Pd6Te (No. 166)
functional: GGA-PBEsol
heat of formation: -0.1 eV per atom

HfS3 (No. 11), -3% strain applied along the [100] axis
functional: rev-vdW-DF2
effective mass of electrons: 0.64 m_0

BeZnSeTe (Pmm2), -1% biaxial strain in the (010) plane
functional: DD-r2SCANH+SOC
calculated min. direct gap: 2.465 eV

MoFeMn8Ti10 (No. 139)
functional: GGA-PBEsol
G_Hill: 63.16 GPa
E_Hill: 171.2 GPa
elastic tensor component C11: 277.1 GPa
elastic tensor component C12: 187.7 GPa
elastic tensor component C13: 128.9 GPa
elastic tensor component C33: 333.1 GPa

Al5Co (No. 164), using the PtAl5 cell parameters
functional: PBEsol+DMFT
long-time d-shell moment in the paramagnet (maximum over sites): 0.421 μB
maximum instantaneous local moment of a d shell: 1.442 μB
m*/m_band: 1.556

ordered FeI2.5Br0.5 (No. 8), using the Ir2I5Br cell parameters
functional: r²SCAN
calculated band-gap energy: 0.4 eV

SnNbHf2S8 (No. 10)
functional: TPSS
electronic DOS in a window of about ±0.4 eV centered on the Fermi energy: 0.271 states/eV per atom

W3NbS5Te3 (No. 156), +3% equibiaxial strain in (0001)
functional: TM
electronic DOS in a window of about ±0.4 eV centered on the Fermi energy: 0.258 states/eV per atom

MnCo3Te2Se2 (Cmm2)
functional: GGA-PBEsol
cell volume per atom: 19 Å^3/atom

Pt3NiO8 (No. 164), +0.75% equibiaxial strain in (0001)
functional: r2SCAN+rVV10
length of lattice vector a: 6.141 Å
lattice constant c: 4.068 Å
D_calc: 9.649 g/cc
mean nearest-neighbour distance: 1.963 Å
shortest Ni nearest-neighbour distance: 1.921 Å
maximum first-shell Ni–neighbour separation r_max: 1.921 Å

AlGa2N3 (No. 8), Cm ordered phase, 39% dissimilar pairs
functional: HSE06@PBE
calculated min. direct gap: 3.856 eV
experimental value: AlGa2N3 (alloy, P63mc): band gap = 4.09 eV (film, photoluminescence peak)

Cr4W4Ta (No. 139), -1% equibiaxial strain in (001)
functional: r²SCAN
length of lattice vector a: 9.060 Å
lattice constant c: 3.078 Å
D_calc: 14.78 g/cc
mean nearest-neighbour distance: 2.590 Å
shortest Ta nearest-neighbour distance: 2.669 Å
maximum first-shell Ta–neighbour separation r_max: 3.078 Å

W2Zr3 (No. 139), using the Ta3W2 cell parameters
functional: LDA (VWN)
calculated band-gap energy: 0.0 eV

TaCu2Al5 (I4/mmm)
functional: HSE06
cell volume per atom: 15 Å^3/atom

SnZn5Se4Te2 (No. 25)
functional: GGA-PBEsol
D_calc: 6.579 g/cc
mean nearest-neighbour distance: 2.723 Å
length of lattice vector a: 3.484 Å
lattice parameter b: 11.29 Å
lattice constant c: 6.527 Å
average distance from the Zn site to its 6 nearest neighbors: 2.767 Å

NbCoNiAl (F-43m), -0.5% biaxial strain in the (001) plane
functional: SevenNet-l3i5 (machine-learned potential)
cell volume per atom: 13 Å^3/atom

Li2MnCl4 (I-42m), +2.4% biaxial strain in the (001) plane, other dimensions held
functional: PBEsol+DMFT
calculated band-gap energy: 5.8 eV

Pd7Ge3Si (No. 187)
functional: SevenNet-l3i5 (machine-learned potential)
remark: without LO-TO splitting
maximum zone-center phonon frequency (no LO-TO splitting): 298 cm⁻¹

ordered Cs2KSb0.5P0.5 (No. 187), -1% strain applied along the [0001] axis
functional: GGA-PBEsol
E_strain: 0.326 meV atom⁻¹
uniaxial tensile stress (negative in compression): -0.224 GPa

Ga2Al2PSb3 (C2), on the lattice of Ga2Al2AsSb3
functional: MACE-MPA-0 (machine-learned potential)
G_Hill: 28.13 GPa
E_Hill: 70.11 GPa
ν (Hill average): 0.246
polycrystalline longitudinal sound velocity: 4.383 km s⁻¹
aggregate shear-wave velocity VS: 2.543 km s⁻¹
ΘD (elastic): 276.2 K

HfTa2C (Cmmm), +3% uniaxial strain along [100]
functional: r²SCAN
length of lattice vector a: 4.937 Å
lattice parameter b: 8.595 Å
lattice constant c: 3.076 Å
D_calc: 14.06 g/cc
mean nearest-neighbour distance: 2.218 Å
shortest Ta nearest-neighbour distance: 2.134 Å

BiScCa2O6 (No. 225)
functional: r²SCAN
calculated band-gap energy: 2.9 eV

Al7Pt5 (No. 38), using the Ag5Al7 cell parameters
functional: HSE06
electronic DOS in a window of about ±0.4 eV centered on the Fermi energy: 0.326 states/eV per atom

HfSrTeO6 (No. 149)
functional: r²SCAN
heat of formation: -2.7 eV per atom